Calculated properties

Crystal; Space group; Case; Functional; Result; observed
α-TiAu; -; -; PET-OMAD-S (machine-learned potential); "elastic stiffness coefficient c44 101.5 GPa; Hill-averaged Poisson ratio 0.300; aggregate compressional wave velocity VP 4.412 km s⁻¹; transverse elastic wave velocity in the polycrystal 2.357 km s⁻¹; Debye temperature (elastic) 308.5 K"; -
xenotime yttrium(III) phosphate; I41/amd, no. 141; -; PET-OMAD-S (machine-learned potential); "elastic stiffness coefficient c44 72.22 GPa; Hill-averaged Poisson ratio 0.301; aggregate compressional wave velocity VP 7.330 km s⁻¹; transverse elastic wave velocity in the polycrystal 3.908 km s⁻¹; Debye temperature (elastic) 569.6 K"; -
wurtzite indium mononitride; P63mc, no. 186; (0001) in-plane biaxial strain of +2.4%; DFT (PBEsol); "elastic stiffness coefficient c44 52.18 GPa; ΔE vs. the undeformed cell 12.73 meV atom⁻¹; mean in-plane stress σ∥ (positive = tensile) 5.577 GPa; Hill-averaged Poisson ratio 0.300; aggregate compressional wave velocity VP 5.302 km s⁻¹; transverse elastic wave velocity in the polycrystal 2.832 km s⁻¹"; InN (P63mc): C44 55 GPa (film, grazing-incidence inelastic x-ray scattering)
zircon-type yttrium vanadate; -; -; PET-OMAD-S (machine-learned potential); "elastic stiffness coefficient c44 43.21 GPa; Hill-averaged Poisson ratio 0.335; aggregate compressional wave velocity VP 6.814 km s⁻¹; transverse elastic wave velocity in the polycrystal 3.396 km s⁻¹; Debye temperature (elastic) 480.9 K"; "C44 48.2 GPa (zircon, 300 K, ultrasonic); YVO4 (I41/amd): Poisson's ratio 0.33 (single crystal, Nd-doped)"